Compound; Space group; System; Method; Result; expt.
Ba2Sr2MoRuO8; Amm2; neutral Ba-on-Sr antisite (site 2 of 2), 28-atom cell; r2SCAN; "theoretical largest energy gap near the Fermi level 0.300 eV; theoretical energy gap between occupied and unoccupied states 0.300 eV"; -
Cr3AlO4Cl4; -; neutral O vacancy (next to 4 Cr) in a sheet, 24-atom cell; PBE; "theoretical largest energy gap near the Fermi level 0.742 eV; theoretical energy gap between occupied and unoccupied states 0.742 eV"; -
ordered GaP₀.₂₅As₀.₇₅; R3m; Fe-for-Ga substitution (FeGa) (site 1 of 4), under -0.5% of biaxial strain in the (0001) plane ({111} on the underlying cubic axes), 1 in 16; HSEsol; "theoretical largest energy gap near the Fermi level 0.458 eV; theoretical energy gap between occupied and unoccupied states 0.458 eV; M_tot per cell 5 μB; maximum local spin moment 3.680 μB"; GaP0.25As0.75 (alloy, F-43m): band gap = 1.72 eV (film, photoluminescence)
ordered Cd₀.₅Zn₀.₅S₀.₂Te₀.₈; P1; -; HSE06; "theoretical largest energy gap near the Fermi level 1.198 eV; theoretical energy gap between occupied and unoccupied states 1.198 eV"; -
Te; P3121; -; LAK; "theoretical largest energy gap near the Fermi level 0.577 eV; theoretical energy gap between occupied and unoccupied states 0.577 eV"; band gap = 0.34 eV (crystalline Te)
Ca6HfO8; Fm-3m; -; HSE06@PBE; "theoretical largest energy gap near the Fermi level 6.121 eV; theoretical energy gap between occupied and unoccupied states 6.121 eV"; -
SnSi₂Ge₃; P3m1; neutral Sn antisite on the Ge site (SnGe) (site 2 of 6), 48-atom cell; B3LYP; "theoretical largest energy gap near the Fermi level 0.283 eV; theoretical energy gap between occupied and unoccupied states 0.283 eV"; -
SnSSe; R3m; -; mBJ; "theoretical largest energy gap near the Fermi level 1.230 eV; theoretical energy gap between occupied and unoccupied states 1.230 eV"; SnSSe (alloy, P-3m1): band gap = 1.59 eV (nanostructure, diffuse reflectance)